{"formula": "Er2O2Se", "sg": "P-3m1", "xc": "the Hubbard-I limit (on PBEsol, with multiplets scaled to measurement)", "f-ion oxidation state (Hubbard-I)": 3, "Hubbard-I charge-transfer energy ΔCT (filled bands → f shell) [eV]": 5.5}